First-principles data

With r²SCAN, we obtain for monoclinic CuMgBeAlS<sub>4</sub> (P2<sub>1</sub>/c, No. 14) a formation energy of -1.1 eV per atom.

Calculations on tetragonal WSi<sub>2</sub>O<sub>7</sub> (P42<sub>1</sub>2, No. 90) with r²SCAN yield a formation energy of -2.7 eV per atom.

Calculations on rhombohedral Ba<sub>4</sub>Ir<sub>3</sub>O<sub>12</sub> (R-3m, No. 166) with r²SCAN yield a formation energy of -1.9 eV per atom.

Calculations on trigonal BaIr<sub>2</sub>O<sub>6</sub> (P-31m, No. 162) with r²SCAN yield a formation energy of -1.4 eV per atom.

Calculations on orthorhombic Mg<sub>6</sub>AsPN<sub>2</sub> (Imm2, No. 44) with r2SCAN+rVV10 yield a formation energy of -0.9 eV per atom.

Calculations on full-Heusler Fe<sub>2</sub>ZrSi with r²SCAN yield a formation energy of -0.3 eV per atom.

With r2SCAN+rVV10, we obtain for cubic Cs<sub>2</sub>Sn<sub>2</sub>O<sub>3</sub> (I2<sub>1</sub>3, No. 199) a formation energy of -1.6 eV per atom.

Calculations on tetragonal Nb<sub>5</sub>C<sub>4</sub> (I4/m, No. 87) with r²SCAN yield a formation energy of -0.7 eV per atom.

With r2SCAN+rVV10, we obtain for W18ReS35 (P3m1) a formation energy of -0.8 eV per atom.

Calculations on orthorhombic CsBa<sub>24</sub>O<sub>24</sub> (Cmmm, No. 65) with r2SCAN+rVV10 yield a formation energy of -2.7 eV per atom.

Calculations on SrO (P-3m1) with r²SCAN yield a formation energy of -3.0 eV per atom. As measured, SrO (Fm-3m) has a formation enthalpy of -592 kJ/mol (298 K, Kubaschewski thermochemical tables).

With r²SCAN, we obtain for monoclinic Hg<sub>2</sub>ReO<sub>5</sub> (P2<sub>1</sub>/c, No. 14) a formation energy of -1.2 eV per atom.

Calculations on V2P4S13 (P-1) with r2SCAN+rVV10 yield a formation energy of -0.5 eV per atom.

Calculations on monoclinic Hf<sub>5</sub>Ta<sub>3</sub>W<sub>4</sub>C<sub>12</sub> (C2/m, No. 12) with r²SCAN yield a formation energy of -0.7 eV per atom.

Calculations on orthorhombic Sr<sub>2</sub>Pb<sub>5</sub>Cu<sub>2</sub>S<sub>8</sub> (Cccm, No. 66) with r²SCAN yield a formation energy of -1.0 eV per atom.

Calculations on orthorhombic Ta<sub>29</sub>AsN<sub>50</sub> (Amm2, No. 38) (without spin polarization) with r²SCAN yield a formation energy of -1.2 eV per atom.